DFT results

compound & symmetry & case & experimental value & method & remark & result \\
\hline
MnGaO3 & C2/m & - & - & r²SCAN+U+rVV10 & - & V/N 10.9 Å^3/atom \\
Ti3Tl & Pm-3m & - & - & r²SCAN & - & magnetic moment per atom 1.21 μ_B/atom \\
CuScS2 & P3m1 & - & - & r²SCAN & - & reaction energy for loss of sulfur as a solid 0.96 eV per atom; first-step mass loss due to S release 9.3 % \\
LaZrPN4 & Cmcm & - & - & r²SCAN+rVV10 & - & formation energy from the elements -1.52 eV per atom \\
Rh4Pt4In2P & P4/mmm & - & - & r²SCAN & - & formation energy from the elements -0.45 eV per atom \\
δ-AuSn & P6_3/mmc & - & Young's modulus 71 GPa (δ, bulk specimen, resonance) & r²SCAN+rVV10 & - & shear elastic modulus 24 GPa; Young's modulus of elasticity 67 GPa \\
BaMg4GeSb2 & P4/mmm & - & - & HSEsol & - & calculated VBM–CBM gap 0.64 eV \\
Sc2Te & P-3m1 & - & - & GGA-PBE & - & V/N 26.3 Å^3/atom \\
MnFeVO5 & C2/c & - & - & r²SCAN+U & - & D_calc 4.03 g/cm^3 \\
Ti2GeO6 & C2 & - & - & HSE & - & formation energy from the elements -2.64 eV per atom \\
HgInGaSe4 & I-4 & - & - & HSE06+D3 & - & V/N 25.8 Å^3/atom \\
KZn4P3 & R-3m & - & volume 20.19 Å³/atom (200 K, diffraction) & r²SCAN & - & V/N 19.9 Å^3/atom \\
Ta4GeAs3 & Pmmn & no spin & - & r²SCAN & - & formation energy from the elements -0.37 eV per atom \\
LiVOF & P4/mmm & - & - & r²SCAN & - & D_calc 4.08 g/cm^3; formation energy with respect to competing phases 166 meV per atom; E_coh per atom 5.03 eV per atom \\
Cs2NaTaTe4 & C2 & - & - & r²SCAN+rVV10 & - & formation energy from the elements -0.93 eV per atom \\
MoOBr3 & P4_2nm & - & - & r²SCAN+rVV10 & - & magnetic moment per atom 0.00 μ_B/atom \\
Li2CrO4 & Pmn2_1 & - & - & r²SCAN & - & magnetic moment per atom 0.00 μ_B/atom \\
BaMg2P2 & P-3m1 & - & - & r²SCAN & - & calculated VBM–CBM gap 1.49 eV \\
ScTi5Te2 & P-4m2 & - & - & GGA-PBE & - & D_calc 6.11 g/cm^3; formation energy with respect to competing phases 192 meV per atom; E_coh per atom 4.72 eV per atom; N(EF) 1.69 per eV per atom \\
CoTcO3 & P1 & - & - & r²SCAN & - & FM stabilisation energy with both spin configurations on a common structure -190.1 meV per magnetic atom; change in the magnetic energy difference (antiparallel minus parallel) per 1% volume increase 7.96 meV per magnetic atom; volume change on going from antiparallel to parallel spin order 2.20 %; FM/AFM ratio of local magnetic moment magnitudes 1.08 \\
VO2(R) & - & - & - & r²SCAN+U+rVV10 & - & magnetic moment per atom 0.33 μ_B/atom \\
Ce3Co7P5 & I-4m2 & - & - & r²SCAN & the magnetic order is undecided & maximum local moment m_max 1.98 μ_B; spontaneous magnetization 0.32 T; magnitude of the spin polarization at the Fermi level 58 % \\
CdTi2SnO6 & R-3 & - & - & r²SCAN & - & V/N 14.2 Å^3/atom \\
mitrofanovite Pt3Te4 & - & - & - & r²SCAN+rVV10 & - & magnetic moment per atom 0.00 μ_B/atom \\
Cs2VBr6 & I4/mmm & - & - & r²SCAN+U+rVV10 & - & calculated minimum direct band gap 0.78 eV \\
KAl(CO3)2 & R-3c & - & - & r²SCAN & - & bulk modulus K 69 GPa \\
MnVF6 & R-3 & - & - & GGA-PBE & - & maximum local moment m_max 4.05 μ_B; energy change from FM to the most stable non-FM ordering -19.3 meV per magnetic atom \\
PbICl & Pnma & - & - & rev-vdW-DF2 & - & V/N 30.2 Å^3/atom \\
KMg2AlTe4 & I-42m & - & - & r²SCAN+rVV10 & - & V/N 33.3 Å^3/atom \\
MnFeCo4Si2 & P4/mmm & - & - & GGA-PBE & - & formation energy from the elements -0.40 eV per atom \\
LiBO2 & Pna21 & - & LiBO2 (P21/c): formation enthalpy -1032.2 kJ/mol (298.15 K) & HSE & - & formation energy from the elements -2.49 eV per atom \\
CrVO5 & P4/n & - & - & r²SCAN+U & - & V/N 12.6 Å^3/atom \\